Simulation summary

HfTiO4 (I41/a); SevenNet-l3i5 (machine-learned potential); ΔE_f: -3.27 eV/atom; vs experiment: HfTiO4 (orthorhombic alpha-PbO2 type, disordered, Pbcn): formation enthalpy -2034 kJ/mol, or -3.513 eV/atom (powder, 298 K, oxide-melt solution calorimetry with tabulated oxide enthalpies)
ordered CdS₀.₅Se₀.₅ (Cm), Cm configuration, 50% heteroatomic pairs; revPBE (remark: doubtful: it includes the strain energy of another functional's geometry); ΔE_f: -0.62 eV/atom